We ran AM05 on MnB4 [Pnnm] (+1.5% uniaxial strain along [100]) and found that its electronic DOS in a window of about ±0.2 eV centered on the Fermi energy is 0.220 states/eV per atom, its spin polarisation of the electronic states near the Fermi level is -6.30 % and its maximum local spin moment is 0.533 μ_B.
When SnHf2O [Cc, monoclinic] is calculated with DFT-LDA, the electronic DOS in a window of about ±0.2 eV centered on the Fermi energy is 0.275 states/eV per atom.
When Bi4PbSnBe2 [I-4, tetragonal] is calculated with optPBE-vdW, the electronic DOS in a window of about ±0.2 eV centered on the Fermi energy is 0.162 states/eV per atom.
We ran DFT (PBEsol) on In2La4O [I4/mmm, tetragonal] and found that its electronic DOS in a window of about ±0.2 eV centered on the Fermi energy is 0.871 states/eV per atom, its Voigt–Reuss–Hill shear modulus is 17.59 GPa, its Hill Young's modulus EH is 47.84 GPa, its C11 is 108.9 GPa, its C12 is 38.44 GPa and its C13 is 40.66 GPa.
We ran r2SCAN meta-GGA on ZnHf2C [P63/mmc, hexagonal] and found that its electronic DOS in a window of about ±0.2 eV centered on the Fermi energy is 0.477 states/eV per atom.
We ran BEEF-vdW on Al3Cu4PtCo2 [P3m1, trigonal] and found that its electronic DOS in a window of about ±0.2 eV centered on the Fermi energy is 0.783 states/eV per atom, its spin polarisation of the electronic states near the Fermi level is -47.11 % and its maximum local spin moment is 1.284 μ_B.
When Ni6FeW [P4/mmm, tetragonal] (under 5 GPa) is calculated with DFT (PBEsol), the electronic DOS in a window of about ±0.2 eV centered on the Fermi energy is 1.198 states/eV per atom, the spin polarisation of the electronic states near the Fermi level is -41.03 %, the maximum local spin moment is 2.911 μ_B, the spin-orbit-induced magnetic anisotropy energy (positive for an easy axis) is 0.066 meV atom⁻¹, the magnetocrystalline anisotropy energy density (positive for an easy axis) is 0.967 MJ/m³ and the orbital magnetic moment of the most magnetic element is 0.070 μ_B.
When Pd3Si [Pm-3m, cubic] (at the lattice parameters of Ni3Si) is calculated with r2SCAN meta-GGA, the electronic DOS in a window of about ±0.2 eV centered on the Fermi energy is 0.227 states/eV per atom, the mean Fermi speed is 3.354 10⁵ m/s, the Voigt–Reuss–Hill shear modulus is 229.2 GPa, the Hill Young's modulus EH is 625.9 GPa, the C11 is 958.7 GPa and the C12 is 684.5 GPa.
When AgIn8 [I4/mmm] (at 4 GPa) is calculated with BLYP, the electronic DOS in a window of about ±0.2 eV centered on the Fermi energy is 0.422 states/eV per atom.
When Ag6SrSi2 [P4/mmm, tetragonal] (at the lattice parameters of CaAg6Si2) is calculated with r2SCAN meta-GGA, the electronic DOS in a window of about ±0.2 eV centered on the Fermi energy is 0.276 states/eV per atom, the C11 is 149.0 GPa, the C13 is 86.18 GPa and the C44 is 55.66 GPa.
We ran DFT-LDA on FeCuSb [P4/nmm, tetragonal] and found that its electronic DOS in a window of about ±0.2 eV centered on the Fermi energy is 0.623 states/eV per atom, its spin polarisation of the electronic states near the Fermi level is -24.92 % and its maximum local spin moment is 2.231 μ_B. In experiments on it, the ordered moment is 1.5 μB (for Fe, neutron powder diffraction).
We ran DFT-LDA on Ni3CuAl2 [P3m1] (-1.2% biaxial strain in the (11-20) plane) and found that its electronic DOS in a window of about ±0.2 eV centered on the Fermi energy is 0.645 states/eV per atom, its elastic strain energy is 3.201 meV atom⁻¹ and its avg. in-plane stress (+ = tension) is -3.868 GPa.